Calculated properties

crystal; space group; system; functional; result; experimental value
rhombohedral Li2CuFeRh4O9; R3m; -; r²SCAN+U; bulk modulus B0 160 GPa; -
triclinic ScTaO3S; P-1; -; r²SCAN+rVV10; "density 6.09 g/cm3; cohesive energy 6.98 eV per atom"; -
AgBiS; Pnma; -; r²SCAN+rVV10; magnetization M 0.0 Bohr magnetons per atom; -
LaCu5Si; P21/c; -; r²SCAN; formation energy -0.2 eV per atom; -
monoclinic Y2CrZrO6 (1 1 2); P21/c; -; r²SCAN; vacuum work function 3.5 eV; -
Ta3BC2; I41/amd; (001) surface; r²SCAN; specific surface energy 1.6 J/m²; -
FrRb2As; Fm-3m; -; r²SCAN; "elastic shear modulus 7 GPa; E-modulus 17 GPa"; -
Ca2CrH6; Fm-3m; -; r²SCAN; "density 2.47 g/cm3; decomposition energy (negative if stable) 8 meV atom⁻¹; cohesive energy 2.88 eV per atom; density of states at the Fermi level 0.24 per eV per atom"; -
tetragonal Ni5Pd2Cu; P4/mmm; double counting: fixed, bands: pbesol, kelvin: 600; PBEsol+DMFT at 600 K with a fixed double counting, paramagnetic; "paramagnetic DMFT band gap 0.0 eV; ratio of the DMFT effective mass to the band mass 2.10; Sommerfeld coefficient γ per formula unit from DMFT 112.3 mJ/(mol K²); largest dynamically screened local magnetic moment along a single axis in the paramagnetic phase (DMFT) 0.38 μB; largest unscreened (instantaneous) local moment along one axis within DMFT 1.06 μB"; -
trigonal MnS2; P-3m1; -; r²SCAN+rVV10; "density 3.62 g/cm3; decomposition energy (negative if stable) -48 meV atom⁻¹; cohesive energy 4.00 eV per atom"; MnS2 (cubic, Pa-3): density = 3.462 g/cm³
YIn3O6; P1; -; r²SCAN; magnetization M 0.0 Bohr magnetons per atom; -
rhombohedral Co2Al2S5; R3m; -; r²SCAN+rVV10; formation energy -0.9 eV per atom; -
orthorhombic CrB; -; -; r²SCAN; "density 6.31 g/cm3; cohesive energy 5.26 eV per atom; density of states at the Fermi level 0.53 per eV per atom"; density = 6.2 g/cm³ (single crystal)
rhombohedral K3Au3Bi2; R-3m; -; r²SCAN+rVV10; volume per atom 30 Å³ per atom; -
CBi; Fmmm; -; r²SCAN+rVV10; volume per atom 25 Å³ per atom; -
orthorhombic RuSi3As3; Pbca; -; the learned potential PET-MAD, at its own relaxed structure and not DFT's; "MLIP-relaxed volume 19.15 Å³ per atom; MLIP formation energy (MLIP-relaxed structures) -0.066 eV per atom; MLIP energy above competing phases (MLIP-relaxed structures) 223 meV atom⁻¹"; -
monoclinic Mg2Fe2SnRu2O12; C2/m; -; r²SCAN; volume per atom 11 Å³ per atom; -
rhombohedral MnRu4AlB2; R-3m; double counting: fixed, kelvin: 600; r²SCAN+DMFT at 600 K with a fixed double counting; magnetic-ion character at the poorer band edge in DMFT, set to 0 if gapless or if a wide band determines the gap 0.00 %; -
Ge2SeS; P21/c; -; HSE; calculated VBM–CBM gap 0.9 eV; Ge2SeS (alloy, Pnma): band gap = 1.38 eV (polarised absorption and photoreflectance)
monoclinic CdGaTeI3; Cm; -; r²SCAN+rVV10; "density 5.11 g/cm3; decomposition energy (negative if stable) 59 meV atom⁻¹; cohesive energy 2.41 eV per atom"; -
monoclinic ZrSnF6; C2/m; NSP calculation; r²SCAN+rVV10; volume per atom 13 Å³ per atom; ZrSnF6 (P2/c): volume = 13.83 Å³/atom (295 K, diffraction)
FeAsTe; P21/c; (001) surface; r²SCAN; specific surface energy 0.6 J/m²; -
monoclinic Ba2Sr2MnFeTaWO12; Cc; -; r²SCAN; calculated VBM–CBM gap 0.4 eV; -
trigonal SrMg2Sb2 (01-12); P-3m1; -; r²SCAN; specific surface energy 0.6 J/m²; -
MgCdGe; F-43m; -; r²SCAN+rVV10; magnetization M 0.0 Bohr magnetons per atom; -
rhombohedral LiMgHf2Ir2AlSn; R3m; -; r²SCANh; magnetization M 0.0 Bohr magnetons per atom; -
tetragonal Rb2Li10Ca7B48F12; P4/mmm; -; r²SCAN+rVV10; bulk modulus B0 103 GPa; -
orthorhombic Ca3RuCu2; Cmcm; -; r²SCAN; formation energy 0.0 eV per atom; -
triclinic BiSc2Se5; P-1; -; r²SCAN+rVV10; calculated VBM–CBM gap 1.1 eV; -
orthorhombic CaFeScO4; Pnma; -; r²SCAN+U; volume per atom 11 Å³ per atom; -
hexagonal YSi2N3; P6322; -; r²SCAN; magnetization M 0.0 Bohr magnetons per atom; -
tetragonal InTi3N3; P4/nmm; -; r²SCAN; volume per atom 12 Å³ per atom; -